Simulation summary

With PBEsol, we obtain for vanadium dioxide (Pnma) a unit-cell edge length a of 5.875 angstrom, a b-axis lattice constant of 3.798 angstrom, a lattice parameter c of 8.380 angstrom, a volumetric mass density of 2.947 g/cc, an average nearest-neighbor distance of 1.791 angstrom and a d_min(V–any atom) of 1.756 angstrom. When VO2 (P21/c) is measured, the density is 4.65 g/cm³ (specific gravity).
Calculations on wurtzite gallium arsenide with PBE yield an atomic volume of 24.0 Å³/atom. Experiment gives GaAs (F-43m) a volume of 22.59 Å³/atom (diffraction).
With HSE06@PBE, we obtain for WMoSe₃Te (P3m1) (-0.75% uniaxial strain along [1-100]) a calculated smallest valence-to-conduction band gap at the same k-point of 1.640 eV.
Calculations on Hg₃STe₂ (P3m1) (+0.75% uniaxial strain along [0001]) with Stillinger-Weber (force field) yield a minimum optical phonon frequency ω_min at the Γ point (imaginary modes negative) of 32.84 cm⁻¹.
With PBE+D3(BJ), we obtain for ZrSnCl8 (P2) a bulk modulus B of 11 GPa.
With r2SCAN, we obtain for CoPtAl2 (P4/mmm) (+2% biaxial strain in the (001) plane, other dimensions held) a density of electronic states g(E) within roughly 0.2 eV on either side of the Fermi level of 0.290 states/eV per atom, a mean Fermi speed of 7.886 10⁵ m/s, a spin polarization near the Fermi level of 18.55 % and a largest atomic spin magnetic moment of 1.062 Bohr magnetons.
With HSE06, we obtain for M'-type yttrium tantalate (started as Pc) a calculated smallest valence-to-conduction band gap at the same k-point of 6.020 eV and a relative energy vs. the P2/c polymorph of 0.00 meV atom⁻¹. In experiments on YTaO4 (C2/c), the optical gap is 5.0 eV (single crystal, absorption edge from Tauc plots of polarized transmittance).
Calculations on GeBiSb₃Te₇ (P3m1) (-3% biaxial strain in the (11-20) plane) with rev-vdW-DF2 yield a strain perpendicular to the (11-20) plane of 1.830 %.
Calculations on beta-silicon nitride (+1.6% uniaxial strain along [0001]) with PBE yield an average transverse strain of -0.288 %.
With PET-OMat-S (machine-learned potential), we obtain for Fe₂AsI (P-6m2) a bulk modulus B of 45 GPa.
With r²SCAN+rVV10, we obtain for Sr₂MnFeO₆ (P4/mmm) (remark: doubtful: it includes the strain energy of another functional's geometry) a ΔEf of -2.51 eV/atom.
Calculations on Cu₂NiAg (F-43m) with PET-OMat-S (machine-learned potential) yield an atomic volume of 13.0 Å³/atom.
With LDA, we obtain for La2RuTiO6 (Fm-3m) (at 5 GPa) a unit-cell edge length a of 7.704 angstrom, a volumetric mass density of 7.595 g/cc, an average nearest-neighbor distance of 2.065 angstrom, a shortest Ti–X distance (X in the first shell) of 1.892 angstrom, a distance from Ti to its farthest first-shell neighbor of 1.892 angstrom and a volume change of -2.068 %.
Calculations on zinc thiogallate (Ama2) with PBE yield an atomic volume of 21.9 Å³/atom.
With r²SCAN+D3(BJ), we obtain for AlB₂As₃ (P-6m2) a density of electronic states g(E) within roughly 0.4 eV on either side of the Fermi level of 0.249 states/eV per atom.
With PBE, we obtain for bismuth (P6₃/mmc) a density of electronic states g(E) within roughly 0.2 eV on either side of the Fermi level of 0.647 states/eV per atom and a mean Fermi speed of 11.53 10⁵ m/s.
Calculations on Ge₃SiO₈ (R-3) (+2.4% biaxial strain in the (0001) plane) with PBEsol yield a strain perpendicular to the (0001) plane of -1.339 %.
Calculations on hexagonal zinc sulfide (-0.75% biaxial strain in the (10-10) plane) with PET-MAD-S 1.6 (machine-learned potential) yield an atomic volume of 19.4 Å³/atom. Measurements on unstrained ZnS (P63mc) find a volume of 19.81 Å³/atom (diffraction).
With SevenNet-l3i5+D3(BJ) (machine-learned potential), we obtain for ScInN2 (P4/mmm) an atomic volume of 12.0 Å³/atom.
With PBEsol, we obtain for C14 Laves phase TiFe₂ (P6₃/mmc) (-3% biaxial strain in the (0001) plane) a unit-cell edge length a of 4.517 angstrom, a lattice parameter c of 7.851 angstrom, a volumetric mass density of 7.639 g/cc, an average nearest-neighbor distance of 2.389 angstrom, a shortest Ti–X distance (X in the first shell) of 2.662 angstrom and a distance from Ti to its farthest first-shell neighbor of 2.862 angstrom. Experimentally, unstrained TiFe2 (MgZn2 type Laves phase, P63/mmc) has a = 4.786, c = 7.799 Å.
Calculations on InGa₄AlN₆ (P3m1) with PBEsol yield an atomic volume of 11.9 Å³/atom.
With PBEsol, we obtain for Cu3PAs (P-6m2) (at 8 GPa) a volume change of -6.689 %.
Calculations on a nanosheet of GeSb₂Se₂Te₂ (+3.6% biaxial strain in its plane) with PBEsol (remark: doubtful: the gap is so narrow that the bands may be crossed or inverted) yield a calculated E_gap of 0.12 eV.
Calculations on boron nitride (P-6m2) (+3% biaxial strain in the (0001) plane) with rVV10 yield an atomic volume of 9.6 Å³/atom. Experimentally, unstrained BN (F-43m) has a volume of 5.91 Å³/atom (diffraction).